Computed values

| Compound | Space group | System | Theory | Remark | Result | experimental value |
|---|---|---|---|---|---|---|
| O9PbSr3Zr2 | P4/mmm | - | HSE06@PBE | - | calculated minimum direct band gap 3.119 eV | - |
| Ge3O8Sn | P2/m | - | DFT-PBEsol | - | frequency of the lowest Γ-point optical mode (negative values denote imaginary frequencies) 132.2 cm⁻¹ | - |
| N8PbSi5 | Pm | - | DFT (LDA) | - | average volume per atom 11.2 Å^3/atom | - |
| wurtzite GeSi | P6_3mc | uniaxial strain ε = -3.6% along [0001] | Tersoff (force field) | - | elastic strain energy 14.60 meV atom⁻¹; applied uniaxial stress (σ > 0 for tension) -6.100 GPa | - |
| Ge3Sn | P-3m1 | +1.6% isotropic strain within the (0001) plane | DFT (LDA) | - | average volume per atom 25.2 Å^3/atom | - |
| AuIn2 | R3m | uniaxial strain ε = -1.5% along [0001] | PET-OMAD-S (machine-learned potential) | - | elastic strain energy 0.809 meV atom⁻¹; applied uniaxial stress (σ > 0 for tension) -0.662 GPa | - |
| Cs3NbO8 | I-42m | - | DFT-PBEsol | - | average volume per atom 18.5 Å^3/atom | - |
| Cl2OSr2 | Cmmm | - | DFT-PBEsol | - | calculated minimum direct band gap 3.741 eV | - |
| FePt3 | P4/mmm | uniaxial strain ε = -0.8% along [100] | MEAM (force field) | - | elastic strain energy 0.377 meV atom⁻¹; applied uniaxial stress (σ > 0 for tension) -1.049 GPa | - |
| O6Pb2SnTi | Fm-3m | uniaxial strain ε = +2% along [110] | DFT-PBEsol | - | crystallographic density Dx 8.733 g/cm3; ⟨dNN⟩ 2.113 Å; shortest O nearest-neighbour distance 1.942 Å; longest O bond length in the first coordination shell 2.061 Å; average transverse strain -0.556 % | - |
| O7Pb3PtZr | I4mm | - | DFT-PBEsol | doubtful | DOS within ~0.4 eV of EF 0.142 states/eV per atom | - |
| Cd2Hg2SeTe3 | R3m | +1.5% biaxial strain in the (0001) plane | B3LYP | - | calculated E_gap 0.57 eV | - |
| GeN8Si4Zr | R3m | +1% isotropic strain within the (11-20) plane | SevenNet-l3i5+D3(BJ) (machine-learned potential) | - | elastic strain energy 2.840 meV atom⁻¹; direction-averaged in-plane stress σip (positive for tension) 4.712 GPa | - |
| CdIn2O6Zn2 | R3m | +1.6% biaxial (11-20) strain at constant perpendicular cell length | DFT-PBEsol | - | direction-averaged in-plane stress σip (positive for tension) 4.417 GPa | - |
| AgClInP | P3m1 | +1.5% isotropic strain within the (10-10) plane | PET-OMAD-S+D3(BJ) (machine-learned potential) | - | elastic strain energy 2.590 meV atom⁻¹; direction-averaged in-plane stress σip (positive for tension) 1.148 GPa | - |
| rutile NbO2 | P4_2/mnm | - | RPBE | - | average volume per atom 12.2 Å^3/atom | NbO2 (I41/a): volume 11.72 Å³/atom (diffraction) |
| O2PbZn | P4mm | uniaxial strain ε = +2.4% along [110] | DFT (LDA) | - | conduction-band effective mass 0.70 m₀ | - |
| LiOPrS | P4/nmm | - | CHGNet 0.3.0 (machine-learned potential) | - | modulus of rigidity (Hill average) 21.29 GPa; VRH Young's modulus 57.13 GPa; elastic stiffness constant C11 106.7 GPa; elastic stiffness constant C12 48.41 GPa; elastic stiffness constant C13 44.02 GPa; elastic stiffness constant C33 69.01 GPa | - |
| MnO2 | P4_2nm | -1% isotropic strain within the (001) plane | DFT-PBE | - | conduction-band effective mass 1.30 m₀ | - |
| SeTeW | - | two-dimensional (2D) nanosheet, +4.8% in-plane biaxial strain | Stillinger-Weber (force field) | - | frequency of the lowest Γ-point optical mode (negative values denote imaginary frequencies) 129.7 cm⁻¹ | - |
| In4Al2P3Sb3 | P3m1 | +0.75% uniaxial strain along [0001] | DFT-PBE | - | elastic strain energy 0.449 meV atom⁻¹; applied uniaxial stress (σ > 0 for tension) 0.656 GPa | - |
| ZnSe | P63mc | on the lattice of ZnS | DFT (LDA) | - | modulus of rigidity (Hill average) 23.50 GPa; VRH Young's modulus 66.67 GPa; elastic stiffness constant C11 166.0 GPa; elastic stiffness constant C12 127.5 GPa; elastic stiffness constant C13 107.0 GPa | unstrained ZnSe (F-43m): shear modulus 29.1 GPa; unstrained ZnSe (zinc blende, F-43m): Young's modulus 67.3 GPa |
| HfS2TaTe2 | - | two-dimensional (2D) nanosheet, +1% in-plane biaxial strain | r²SCAN+rVV10 | - | DOS within ~0.2 eV of EF 0.467 states/eV per atom; elastic strain energy 1.684 meV atom⁻¹; mean in-plane 2D stress (positive = tensile) 0.835 N/m | - |
| TiSiC2 | P63mc | on the lattice of HfSiC2 | DFT-PBEsol | without LO-TO splitting | maximum zone-center phonon frequency (no LO-TO splitting) 699 cm⁻¹ | - |